Calculated properties

Calculations on tetragonal Lu2ScAlO6 (lutetium scandium aluminum oxide) (space group P4/mmm) with DFT-PBE (remark: doubtful) yield a harmonic mean of the directional hole effective masses of 0.688 m₀.

Calculations on monoclinic Zr2Ti2NbN5 (zirconium titanium niobium nitride) (space group C2/m) (-3% (001) biaxial strain) with DFT-r2SCAN yield a cell parameter a of 10.05 Å, a b lattice parameter of 3.035 Å, a lattice constant c of 7.835 Å, a mass per unit volume of 7.034 g/cm3, a nearest-neighbor distance averaged over all atoms of 2.134 Å and a shortest Ti nearest-neighbour distance of 2.074 Å.

Calculations on monoclinic YAl3N4 (yttrium aluminum nitride) (space group Pm) with GLLB-SC yield a calculated lowest direct bandgap of 4.664 eV.

With PBE+D3, we obtain for tetragonal MgHgZn2Te4 (magnesium mercury zinc telluride) (space group P-4m2) (-2.25% [100] uniaxial strain) a harmonic mean of the directional hole effective masses of 0.189 m₀, a strain energy Es of 2.362 meV per atom and a uniaxial normal stress (compression negative) of -1.056 GPa.

Calculations on spinel CdAl2S4 (space group Fd-3m) with MACE-MPA-0+D3(BJ) (machine-learned potential) yield a V/N of 19.2 Å³/atom. As measured, CdAl2S4 (I-4) has a volume of 22.82 Å³/atom (diffraction).

Calculations on HfO2 (space group P42/nmc) (+2.25% biaxial strain in the (001) plane, other dimensions held) with DFT (LDA) yield a calculated lowest direct bandgap of 4.220 eV. Measurements on unstrained HfO2 (phase not stated) find a smallest direct gap of 5.9 eV.

With DFT-r2SCAN, we obtain for Na2Li3MnO4 (space group Aea2) a highest spin moment of any atom of 3.580 μB.

With MS2, we obtain for alpha-MgCl2 (space group R-3m) a calculated electronic band gap of 6.44 eV. Measurements on MgCl2 (R-3m) find a band gap of 9.2 eV.

With DFT-PBEsol, we obtain for monoclinic ZrGeSi2O8 (space group C2) (-4.5% (100) biaxial strain) a calculated lowest direct bandgap of 4.454 eV.

Calculations on trigonal CrMoN2 (chromium molybdenum nitride) (space group P-3m1) (+1% (0001) biaxial strain) with DFT-PBEsol yield a V/N of 9.0 Å³/atom.

With PBE+D3(BJ), we obtain for trigonal HfSn2S5Se (space group P3m1) a calculated lowest direct bandgap of 1.178 eV.

With DFT-PBE, we obtain for monoclinic WCrB8 (tungsten chromium boride) (space group C2/m) (-4.5% (100) biaxial strain) a cell parameter a of 7.632 Å, a b lattice parameter of 2.793 Å, a lattice constant c of 7.109 Å, a mass per unit volume of 7.135 g/cm3, a nearest-neighbor distance averaged over all atoms of 1.796 Å and a shortest W nearest-neighbour distance of 2.135 Å.

With DFT-r2SCAN, we obtain for cubic perovskite CsHgF3 an E_f of -2.23 eV per atom.

Calculations on BaSrHf2O6 (space group P4/mmm) (+1% biaxial strain in the (001) plane) with HSE06@PBE yield a calculated electronic band gap of 5.29 eV.

With MS2, we obtain for Sc2Ti2O7 (space group Fd-3m) (remark: doubtful) a harmonic mean of the directional hole effective masses of 1.052 m₀.

With DFT (LDA), we obtain for rhombohedral MgGeN2 (space group R3m) a V/N of 11.6 Å³/atom.